Computed values

Within PET-OMAD-S (machine-learned potential), LuIn$_3$ (Pm$\bar{3}$m) is found to have a cell volume per atom of 23.2 A^3/atom. As measured, LuIn3 (Pm-3m) has a volume of 23.59 Å³/atom (diffraction). KO3Br (R3m) (+1.2% biaxial strain in the (0001) plane) was studied in SevenNet-0 (machine-learned potential), where its cell volume per atom equals 18.7 A^3/atom. Experiment gives unstrained KO3Br (R3m) a volume of 16.95 Å³/atom (diffraction).